First-principles data

compound  space group  system  experiment  method  remark  theoretical Eg [eV]
AlNb₂SiGe  Imm2  -  -  HSE06  -  0.00
HfY₂As₃  P-3m1  constrained to the Y₂HfP₃ lattice  -  LDA (VWN)  -  0.00
TiAg₂BeSe₄  I-4  -  -  HSE06  -  1.99
Ga₆ZnAg  P4/mmm  constrained to the MgZnGa₆ lattice  -  HSE06  -  0.00
NaCl-type BaTe  -  under 2 GPa  -  B3PW91  -  2.25
MnAgO₂  C2/m  -  band gap 1.43 eV (powder, indirect optical transition)  HISS  not the ground state  2.77
PbZn4S4Te  R3m  on the lattice of CdZn4S4Te  -  PBEsol  -  0.15
Zn₄HfZr₃  P4/mmm  -  -  HSE06  -  0.00
Mg3AuCu2  P-3m1  -  -  HISS  -  0.00
NiCrBaAs₂  I-4m2  under 16 GPa  -  vdW-DF-cx  -  0.00
Ag2CO3  P21/m  at 5 GPa  Ag2CO3 (monoclinic, P21/m) at ambient pressure: band gap 2.5 eV  CAM-B3LYP  -  5.29
Na₃Cl₂Br  P-3m1  -  -  r2SCAN0  -  6.65
SbAl₃BAs₅  R3m  -  -  HSE06  -  0.00
InNi2Ga  P4/mmm  -  -  WC  -  0.00
Cu₂SbPS₈  C2  -  -  evGW0@r2SCAN  -  2.14
Mg₄GeSe₅  I4/m  +1% (001) biaxial strain  -  HSE06  -  1.52